First-principles data

F7K2Mn2 (space group Imma, no. 74)
functional: PBE+U
lattice parameter a: 7.846 angstrom
length of lattice vector b: 10.99 angstrom
c: 8.087 angstrom

Sr2MgMoO6 (space group I4/m), -2.4% uniaxial strain along [100]
functional: r2SCAN+D3(BJ)
cell volume per atom: 12.0 Å³ per atom
experiment: unstrained Sr2MgMoO6 (P-1): volume = 12.27 Å³/atom (diffraction)

NbP (space group P-6m2), on the lattice of MoP
functional: DFT (PBE)
density of electronic states g(E) within roughly 0.2 eV on either side of the Fermi level: 0.294 states/eV per atom
average Fermi velocity: 3.537 10⁵ m/s

Al3As3GaP (space group R3m, no. 160)
functional: DFT (PBE)
direction-averaged hole mass mh (harmonic mean): 0.200 m_e